{"formula": "NaAgGe₂H₆", "sg": "#6", "xc": "LDA", "atomic volume [Å³ per atom]": 12.7}
{"formula": "YCuSTe", "sg": "#166", "xc": "PBEsol", "directional harmonic mean hole mass ⟨1/m_h*⟩⁻¹ [m_e]": 0.438}
{"formula": "BeZn₄S₄Te", "sg": "#160", "xc": "PBEsol", "remark": "doubtful: the gap is so narrow that the bands may be inverted", "electron effective mass m* [m_e]": 0.16}
{"formula": "ordered HfS₁.₅Te₀.₅", "sg": "#156", "xc": "AM05+SOC", "calculated band gap E_g [eV]": 0.00}
{"formula": "ZrInAl2", "sg": "I-4m2", "xc": "HSE06", "Θ_D (elastic) [K]": 456.9}
{"formula": "GaAl3P3Sb", "sg": "Amm2", "xc": "PBEsol", "directional harmonic mean hole mass ⟨1/m_h*⟩⁻¹ [m_e]": 0.195, "VRH shear modulus G [GPa]": 41.23, "Hill-averaged Young's modulus [GPa]": 104.7, "ν_H": 0.269, "Vickers hardness (empirical model) [GPa]": 6.226}
{"formula": "KCuS", "sg": "Cmcm", "xc": "HSE06", "calculated min. direct gap [eV]": 3.130, "directional harmonic mean hole mass ⟨1/m_h*⟩⁻¹ [m_e]": 1.505}
{"formula": "1T-HfSe2", "sg": "P-3m1", "case": "+1.5% biaxial strain in the (0001) plane", "xc": "M08-SO", "calculated min. direct gap [eV]": 4.421, "measured": "unstrained HfSe2 (1T, P-3m1): smallest direct gap = 2.02 eV (reflectivity)"}
{"formula": "TaPdCu4", "sg": "F-43m", "xc": "r2SCAN", "ρ_calc [g/cm^3]": 11.72, "⟨d_NN⟩ [Å]": 2.520, "length of lattice vector a [Å]": 6.746, "average of the 16 shortest interatomic distances from the Pd site [Å]": 2.827}
{"formula": "anticotunnite Li₂O", "xc": "PBEsol", "remark": "without LO-TO splitting", "top zone-centre optical mode [cm^-1]": 668, "measured": "Li2O (antifluorite, Fm-3m): highest zone-centre phonon = 520 cm⁻¹ (powder, Raman spectroscopy)"}
{"formula": "RbPt₂Se₃", "sg": "#166", "case": "at the lattice parameters of CsPt₂Se₃", "xc": "r2SCANh", "calculated min. direct gap [eV]": 1.809}
{"formula": "BaSbO₃", "sg": "#146", "xc": "r2SCAN", "atomic volume [Å³ per atom]": 17.2}
{"formula": "CrAu4", "sg": "C2/m", "xc": "PBEsol+SOC", "magnetic moment per atom [Bohr magnetons per atom]": 0.00}
{"formula": "ordered Al₀.₆Ga₀.₄As", "sg": "#160", "xc": "PBEsol", "formation energy [eV atom⁻¹]": -0.39}
{"formula": "Cd₃Pt₄Li", "sg": "#139", "xc": "optB86b-vdW", "density of states within about 0.2 eV of the Fermi energy [states/eV per atom]": 0.313}
{"formula": "Ta₂NbV₃Mn₆", "sg": "#65", "xc": "r2SCAN", "remark": "without LO-TO splitting", "top zone-centre optical mode [cm^-1]": 354}
{"formula": "SnSi3", "sg": "Pmmn", "case": "on the lattice of GeSi3", "xc": "r2SCAN", "remark": "doubtful", "lowest q = 0 optical phonon frequency ν_opt (minus sign if imaginary) [cm^-1]": 45.30}
{"formula": "RuPt₂", "sg": "#12", "xc": "PBEsol+DMFT", "largest long-lived d-shell local moment in the paramagnetic state [μ_B]": 0.287, "max. instantaneous d moment [μ_B]": 1.613, "quasiparticle mass renormalisation": 1.158}
{"formula": "AgTlS", "sg": "#62", "xc": "PET-OMAD-S (machine-learned potential)", "VRH shear modulus G [GPa]": 12.52, "Hill-averaged Young's modulus [GPa]": 33.01, "ν_H": 0.318, "polycrystalline longitudinal sound velocity [km/s]": 2.370, "transverse elastic wave velocity in the polycrystal [km/s]": 1.224, "Θ_D (elastic) [K]": 143.9}
{"formula": "ordered Cs₀.₅Rb₀.₅CdP", "sg": "#99", "case": "(001) plane strained biaxially by +0.8%", "xc": "r2SCAN", "atomic volume [Å³ per atom]": 29.3}
{"formula": "CaAuSi", "sg": "#187", "case": "at the lattice parameters of SrAuSi", "xc": "PBEsol", "electrical resistivity at 300 K [uOhm cm]": 20.4}
{"formula": "SrCd₂Sn₂", "sg": "#139", "xc": "HSE06", "remark": "doubtful: it includes the strain energy of another functional's geometry", "formation energy [eV atom⁻¹]": -0.34}
{"formula": "VCr₇", "sg": "#200", "xc": "r2SCAN", "ρ_calc [g/cm^3]": 7.364, "⟨d_NN⟩ [Å]": 2.328, "length of lattice vector a [Å]": 4.540, "average distance d_avg from Cr to the 12 nearest atoms [Å]": 2.603, "average distance d_avg from V to the 12 nearest atoms [Å]": 2.540}
{"formula": "normal spinel Zn₂SnO₄", "sg": "#227", "case": "at the lattice parameters of Zn₂PbO₄", "xc": "HSE06", "calculated band gap E_g [eV]": 2.19}
{"formula": "NbPt₃S₆Se₂", "sg": "#156", "xc": "rVV10", "formation energy [eV atom⁻¹]": -0.58}
{"formula": "PdPtNi₈", "sg": "#83", "xc": "PBEsol+SOC", "magnetic moment per atom [Bohr magnetons per atom]": 0.58}
{"formula": "Hg₃HfTi₂N₆", "sg": "#12", "xc": "mBEEF", "directional harmonic mean hole mass ⟨1/m_h*⟩⁻¹ [m_e]": 0.456}
{"formula": "ordered SrBr₀.₇₅Cl₁.₂₅", "sg": "#6", "xc": "r2SCAN+D3(BJ)", "atomic volume [Å³ per atom]": 31.4}
{"formula": "ordered ScP₀.₂₅As₀.₇₅", "sg": "#65", "case": "-1.5% uniaxial deformation along [010]", "xc": "PBEsol", "remark": "without LO-TO splitting", "top zone-centre optical mode [cm^-1]": 322}
{"formula": "Ga₄AlN₂As₃", "sg": "#160", "case": "(0001) plane strained biaxially by -0.5%", "xc": "PBEsol", "calculated band gap E_g [eV]": 0.00}
{"formula": "B4PAsSb2", "sg": "R3m", "xc": "r2SCAN", "formation energy [eV atom⁻¹]": 0.13}
{"formula": "NbWC", "sg": "#129", "xc": "PBEsol", "lowest q = 0 optical phonon frequency ν_opt (minus sign if imaginary) [cm^-1]": 109.7, "phonon-limited in-plane resistivity ρ_ab at 300 K [uOhm cm]": 25.35, "ρ_c (phonon-limited, 300 K) [uOhm cm]": 22.14, "electron-phonon mass enhancement parameter λ": 0.874, "average distance an electron travels between collisions at 300 K [nm]": 4.129}